Computed values

DFT (r2SCAN) run on Ca₂BiVO₆ in Cmc2₁ (remark: without LO-TO splitting) finished: ω_max(Γ) = 859 cm-1
DFT (r2SCAN) run on cotunnite-type thoria finished: ion-clamped dielectric constant = 5.00, lowest zone-center optical phonon frequency = 60 cm-1, wavenumber of the highest vibrational mode at the Brillouin zone center with TO–LO splitting = 617 cm-1, mean wavenumber of the polar vibrational modes = 172 cm-1; vs experiment: ThO2 (Fm-3m): electronic permittivity = 4.7 (295 K, infrared ellipsometry)